Nd10OSe14 (I41/acd): theory against experiment

Lattice constant c
- expt.: 20.629 Å (293 K, diffraction)
- calculated, r2SCANh: 20.78 Å
- calculated, HSEsol: 20.53 Å
- calculated, PBE0: 20.75 Å
- calculated, PBE+D3: 20.59 Å
- calculated, GGA-PBE: 20.84 Å
- calculated, HSE06 hybrid DFT: 20.75 Å
- calculated, r2SCAN+rVV10: 20.69 Å
- calculated, B3LYP: 21.12 Å
- calculated, GGA-PBEsol: 20.5 Å
- calculated, DFT-LDA: 20.31 Å
- calculated, vdW-DF-cx: 20.55 Å
- calculated, revTPSS: 20.64 Å
- calculated, AM05: 20.52 Å
- calculated, r2SCAN meta-GGA: 20.8 Å

Lattice constant a
- expt.: 15.598 Å (293 K, diffraction)
- calculated, DFT-LDA: 15.38 Å
- calculated, revTPSS: 15.66 Å
- calculated, PBE0: 15.69 Å
- calculated, HSE06 hybrid DFT: 15.68 Å
- calculated, vdW-DF2: 16.18 Å
- calculated, optB86b-vdW: 15.64 Å
- calculated, optB88-vdW: 15.73 Å
- calculated, HSE06+D3: 15.42 Å
- calculated, B3LYP: 15.96 Å
- calculated, GGA-PBE: 15.76 Å
- calculated, vdW-DF3-opt2: 15.62 Å
- calculated, GGA-PBEsol: 15.51 Å
- calculated, rVV10: 15.87 Å
- calculated, r2SCAN meta-GGA: 15.73 Å

Volume
- expt.: 25.10 Å³/atom (293 K, diffraction)
- calculated, HSE06 hybrid DFT: 25.51 Å³/atom
- calculated, rev-vdW-DF2: 25.31 Å³/atom
- calculated, B3LYP: 26.91 Å³/atom
- calculated, r2SCAN meta-GGA: 25.72 Å³/atom
- calculated, MS2: 25.09 Å³/atom
- calculated, GGA-PBE: 25.87 Å³/atom
- calculated, DFT-LDA: 24.02 Å³/atom
- calculated, optB88-vdW: 25.75 Å³/atom
- calculated, revPBE+D3: 24.67 Å³/atom
- calculated, GGA-PBEsol: 24.66 Å³/atom
- calculated, BEEF-vdW: 26.27 Å³/atom
- calculated, r2SCAN+D3: 25.29 Å³/atom
- calculated, PBE0: 25.52 Å³/atom
- calculated, HSE06+D3: 24.27 Å³/atom